DFT results

[SevenNet-l3i5 (machine-learned potential)] orthorhombic BaInGaO4 (No. 74): volume = 15.3 Å³ per atom
[MACE-MPA-0 (machine-learned potential)] cubic Fe4Ir8In3Ga (No. 221): volume = 15.2 Å³ per atom
[DFT-r2SCAN] monoclinic V4Mn5O12 (No. 15): volume = 11.1 Å³ per atom
[DFT-PBEsol] β-PbO2, biaxially strained by +3% in the (001) plane: volume = 14.7 Å³ per atom [measured: unstrained PbO2 (P42/mnm): volume = 13.88 Å³/atom (diffraction)]
[DFT-PBEsol] La6AgAuO12 (C2/m), -4.5% biaxial strain in the (001) plane: volume = 14.6 Å³ per atom
[SevenNet-0 (machine-learned potential)] tetragonal Cu2MnGeS4 (No. 121), biaxially strained by +1% in the (001) plane: volume = 19.4 Å³ per atom
[DFT-PBEsol] monoclinic Cu2GeSe3 (No. 9), +1% strain applied along the [100] axis: volume = 21.4 Å³ per atom [measured: unstrained Cu2GeSe3 (Cc): volume = 21.48 Å³/atom (293 K, diffraction)]
[DFT-r2SCAN] monoclinic AgSn2InTe4 (No. 10): volume = 29.5 Å³ per atom
[PET-OMat-S+D3(BJ) (machine-learned potential)] rhombohedral CaBi2TiO6 (No. 146), under 8 GPa: volume = 13.0 Å³ per atom
[DFT-r2SCAN] hexagonal SnAs2O7 (No. 176): volume = 15.4 Å³ per atom
[BLYP] rhombohedral IrAlF6 (No. 148): volume = 12.6 Å³ per atom
[DFT-r2SCAN] orthorhombic MnPbSb2O8 (No. 65): volume = 12.6 Å³ per atom
[DFT-r2SCAN] cubic TaRuCoGa (No. 216), biaxially strained by -1% in the (111) plane: volume = 13.7 Å³ per atom
[MACE-MPA-0 (machine-learned potential)] orthorhombic CaMg2MnSe4 (No. 69): volume = 22.2 Å³ per atom
[SCAN+rVV10] tetragonal Au5AgSb (No. 123), biaxially strained by -4.5% in the (100) plane: volume = 18.5 Å³ per atom
[HSE12] tetragonal Li5PO (No. 123): volume = 10.9 Å³ per atom
[DFT-r2SCAN] tetragonal ordered Ag2Te0.5S2.5 (No. 87), under 7.5 GPa: volume = 17.9 Å³ per atom
[MACE-MPA-0 (machine-learned potential)] monoclinic SnCu3O4 (No. 7) (remark: doubtful: it relaxed to a cell whose proportions differ from the given one's by over 8%): volume = 12.9 Å³ per atom
[SevenNet-0 (machine-learned potential)] rhombohedral Ir3RuO8 (No. 148): volume = 10.0 Å³ per atom
[PET-OMat-S (machine-learned potential)] monoclinic ZrTiW2C3 (No. 8): volume = 12.2 Å³ per atom
[DFT-r2SCAN] cubic ordered V3Sn0.5Ge0.5 (No. 200): volume = 14.2 Å³ per atom
[PET-OMat-S (machine-learned potential)] cubic Ba2SrIrSe6 (No. 225): volume = 30.5 Å³ per atom
[EAM (force field)] Au3Cu (Pmmn): volume = 15.3 Å³ per atom [measured: Au3Cu (Pm-3m): volume = 15.58 Å³/atom (diffraction)]
[rVV10] monoclinic C3H6N2S (No. 14), under 0.5 GPa: volume = 9.0 Å³ per atom [measured: C3H6N2S (P21/c) at ambient pressure: volume = 9.55 Å³/atom (120 K, diffraction)]
[PET-OMat-S (machine-learned potential)] tetragonal HfPd8 (No. 139), +1% strain applied along the [001] axis: volume = 15.7 Å³ per atom
[DFT-PBEsol] monoclinic Co2Pt2Ni3 (No. 12), +2.4% strain applied along the [010] axis: volume = 11.9 Å³ per atom
[HSE06+D3] orthorhombic ZrS3 (No. 63), under 3 GPa: volume = 19.9 Å³ per atom
[r²SCAN+rVV10] monoclinic CaOF (No. 12): volume = 12.9 Å³ per atom
[MS-B86bl] tetragonal TiW2Al2 (No. 127): volume = 15.4 Å³ per atom
[SevenNet-0 (machine-learned potential)] Cr4ZrSe8 (P-3m1): volume = 21.3 Å³ per atom
[PET-OMat-S (machine-learned potential)] rhombohedral LaY2B6 (No. 166), biaxially strained by +3% in the (0001) plane: volume = 13.2 Å³ per atom
[MACE-MPA-0 (machine-learned potential)] monoclinic Ni3AgSn2Sb (No. 8): volume = 17.8 Å³ per atom